compound; symmetry; system; expt.; theory; remark; calculated band gap [eV]
Ta2WC2Si; I4mm; -; -; HSE; -; 0.00
Ba3Sc4O9; #166; lattice parameters set to Ba3Lu4O9 values; -; GGA-PBEsol; -; 3.19
TiGeO4; Cmmm; -; -; DD-r²SCANH; -; 3.20
zinc-blende MgSe; -; -; band gap 4.0 eV (zincblende); HSE; -; 3.62
TaW2Mo; #71; at 16 GPa; -; GGA-PBEsol; -; 0.00
Mg3BN3; #176; -; -; HSE; -; 3.21
Tl2ICl; #38; (001)-plane biaxial strain: -0.5%; -; HSE; -; 2.26
GaInN2; #31; lattice parameters set to ScInN2 values; In0.5Ga0.5N (alloy, wurtzite, P63mc): band gap 1.75 eV (film, 295 K, optical absorption); HSE; -; 0.86
PtMo2S3Se3; #156; -; -; r²SCAN+rVV10; -; 0.00
ZrGeO4; #65; at 6 GPa; -; rSCAN; -; 2.05
Nb8AsP7; #35; (010)-plane biaxial strain: +0.8%; -; HSE12s; -; 0.00
CaGaH5; P21; +3% biaxial strain in the (001) plane, other dimensions held; -; HSE; -; 3.36
half-Heusler HfPtGe; F-43m; +3.6% uniaxial strain along [001]; -; HSE; -; 1.36
RbLi2SbBr6; #148; (0001)-plane biaxial strain: +0.8%; -; DSH; -; 4.96
In2O3; #148; -; In2O3 (Ia-3): band gap 2.61 eV; HSE; -; 2.79
M'-LuTaO4; P2/c; -; -; r²SCAN+D3(BJ); -; 4.60
BePbCd2S4; #121; -; -; DD-PBE0; -; 1.90
MgNaAgSnS4; #82; +2.4% strain along [001], no Poisson relaxation; -; DD-RSH-CAM; -; 3.32
CaPt2Zn3; P6/mmm; -; -; GGA-PBEsol; -; 0.00
Ag2GaAlO4; I-4; -; -; HSE; -; 2.00
Ge5SSe3Te; #160; (0001)-plane biaxial strain: -0.5%; -; HSEsol; -; 0.40
ReO3-type WO3; -; +2.25% shear deformation between [001] and [110]; unstrained WO3 (phase not stated): band gap 2.8 eV (indirect, approximate); HSE; -; 1.73
Cd2Pb2ZnSe5; #160; lattice parameters set to Cd2Hg2ZnSe5 values; -; Hartree-Fock; -; 5.84
Ga5PAsSb3; #160; (10-10)-plane biaxial strain: -0.8%; -; r²SCAN0+SOC; -; 0.70
Cs2NaLiTe2; #115; -; -; HSE; -; 2.94
MgSe2; #140; -; -; HSE; -; 0.48
gamma-TiCu; P4/nmm; -1.5% biaxial strain in the (110) plane; -; r²SCAN+D3(BJ); -; 0.00
hexagonal BaI2; -; -; -; DD-RSH-CAM+SOC; -; 4.42
Ta2TiMo9; #71; -; -; HSE12s; -; 0.00
Cu2In2S3Te; #5; +2.4% shear deformation between [100] and [010]; -; HSE; -; 1.14
Ag2InAlTe2Se2; #1; -; -; GW (G0W0@PBEsol); -; 1.24
Pb4SnTe5; C2/m; -; Pb0.8Sn0.2Te (alloy, Fm-3m): band gap 0.21 eV (300 K, p-type, electrolyte contact, near-surface region, capacitance-voltage extrapolation); PBE0-1/3+SOC; doubtful: differences from other cells or methods may come from unequal k-meshes, smearings or other settings; 0.67